First-principles data

r²SCAN run on TaNbC2 [P4/mmm, No. 123], -0.75% uniaxial strain parallel to [110] finished: atomic volume = 11 Å3/atom
PBE run on Fe2RhPd [P4/mmm] (remark: not the ground state) finished: atomic volume = 14 Å3/atom
PBE+U run on CsSrVO4 [P2_12_12_1, No. 19] finished: atomic volume = 19 Å3/atom
LDA run on In3AlO6 [R3, No. 146] finished: atomic volume = 11 Å3/atom
PET-OMat-S (machine-learned potential) run on BaSrBiCl [P4/mmm] finished: atomic volume = 39 Å3/atom
PBE run on Ag2CuSn [Pmm2, No. 25], +2% equibiaxial strain in (001) finished: atomic volume = 18 Å3/atom
LDA run on hexagonal Ni2In finished: atomic volume = 13 Å3/atom; vs experiment: volume = 12.97 Å³/atom (diffraction)
PBE run on InGa2As3 [Imm2, No. 44] finished: atomic volume = 26 Å3/atom
PET-OMAD-S (machine-learned potential) run on fluorite-type cobalt disilicide [Fm-3m, No. 225], -1.5% equibiaxial strain in (111) finished: atomic volume = 12 Å3/atom; vs experiment: unstrained CoSi2 (Fm-3m): volume = 12.87 Å³/atom (diffraction)
rev-vdW-DF2 run on PbTiCSe [P3m1] finished: atomic volume = 21 Å3/atom
PET-MAD-S 1.6 (machine-learned potential) run on platinum digermanide [Pnnm, No. 58], -2% equibiaxial strain in (001) finished: atomic volume = 18 Å3/atom; vs experiment: unstrained PtGe2 (Pnnm): volume = 17.39 Å³/atom (diffraction)
Stillinger-Weber (force field) run on CdZn5S6 [P3m1, No. 156] finished: atomic volume = 21 Å3/atom